Calculated properties

Task: estimate the PBEsol result for Rh3CuAl4 (P4/mmm) (remark: without LO-TO splitting).
Answer: highest Γ-point phonon frequency 400 cm-1

Q: What does r2SCAN give for tetragonal MgScCu2 (P4/mmm)?
A: The cell volume per atom is 16.2 Å³/atom.

Q: What does r2SCAN give for PdC2 (Pa-3)?
A: The average DOS within approximately ±0.4 eV of the Fermi level is 0.314 states/eV per atom.

Q: What does optB86b-vdW give for TaTiMo2 (Cmmm) (remark: doubtful: it includes the strain energy of another functional's geometry)?
A: The formation enthalpy is -0.08 eV per atom.

In the lab, LiGaSi (F-43m) shows a volume of 18.83 Å³/atom (diffraction).
Q: What does PET-MAD-S 1.6 (machine-learned potential) give for LiGaSi (P63/mmc)?
A: The cell volume per atom is 18.9 Å³/atom.

Task: estimate the optB86b-vdW result for tetragonal ScZn2In (P4/mmm).
Answer: average DOS within approximately ±0.2 eV of the Fermi level 0.630 states/eV per atom and mean Fermi velocity ⟨vF⟩ 5.606 10⁵ m/s

Task: estimate the r2SCAN result for trigonal Al3BN2As2 (P3m1).
Answer: lowest optical-branch frequency at the BZ center (negative for an imaginary mode) 67.58 cm-1

Q: What does HSE06 give for MgCN2 (I-4m2)?
A: The calculated bandgap energy is 5.02 eV.

Task: estimate the HISS result for In3GaS2Se4 (Cm) (remark: doubtful: it includes the strain energy of another functional's geometry).
Answer: E_mix (ref. In2SSe2 and Ga2SSe2, both I41md) -0.102 meV atom⁻¹

Q: What does PBEsol give for orthorhombic ZnCd3SeTe3 (Pmm2) (remark: without LO-TO splitting)?
A: The highest Γ-point phonon frequency is 184 cm-1.

Task: estimate the r2SCAN result for TiNbWAl (P4mm) (at 5 GPa).
Answer: average DOS within approximately ±0.2 eV of the Fermi level 0.520 states/eV per atom and mean Fermi velocity ⟨vF⟩ 2.855 10⁵ m/s

Q: What does PBEsol give for monoclinic Cd2Hg3SSeTe3 (Cm)?
A: The formation enthalpy is -0.28 eV per atom.

Q: What does r2SCAN give for rhombohedral Pd3Te2 (R32)?
A: The phonon-limited in-plane resistivity ρab at 300 K is 17.94 μΩ cm, the phonon-limited electrical resistivity ρc at 300 K is 18.24 μΩ cm, the electron-phonon coupling constant λ is 0.203 and the electronic MFP λe (T = 300 K) is 13.14 nm.

Task: estimate the r2SCAN result for tetragonal TiCo3Ga4 (P4/mmm) (remark: without LO-TO splitting).
Answer: highest Γ-point phonon frequency 262 cm-1

Q: What does HSE06 give for cubic Zn2LaCu (F-43m)?
A: The average DOS within approximately ±0.2 eV of the Fermi level is 0.308 states/eV per atom and the mean Fermi velocity ⟨vF⟩ is 5.410 10⁵ m/s.

Task: estimate the PBEsol result for tetragonal ScRh2Ag (P4/mmm).
Answer: directionally averaged resistivity–mean free path product 7.258 10⁻¹⁶ Ω m², resistivity–mean free path product in the basal plane 6.441 10⁻¹⁶ Ω m², product of resistivity and electron mean free path along the c direction 9.727 10⁻¹⁶ Ω m², VRH Poisson's ratio 0.323, longitudinal wave velocity of the polycrystalline aggregate 5.232 km/s and vt (polycrystal) 2.675 km/s